Calculated properties

Compound & Symmetry & Theory & Volume [Å^3/atom] & experimental value \\
\hline
Bi2SeTe2 & C2/m & r2SCAN+D3(BJ) & 33 & - \\
Hf$_4$NbMoC$_6$ & #38 & GGA-PBEsol & 12 & - \\
Co$_2$N & #58 & MACE-MPA-0 (machine-learned potential) & 9 & volume 9.52 Å³/atom (diffraction) \\
ordered Mg$_{0.4}$Zn$_{0.6}$S & #44 & GGA-PBEsol & 20 & - \\
Zr$_4$Ru$_3$Rh & #38 & PET-OMAD-S (machine-learned potential) & 17 & - \\
HfSn$_2$S$_4$Se$_2$ & #12 & PET-OMat-S+D3(BJ) (machine-learned potential) & 23 & - \\
K$_2$AgAuSe$_2$ & #38 & GGA-PBEsol & 27 & - \\
MgLi2SiSe3S & Cm & GGA-PBEsol & 22 & - \\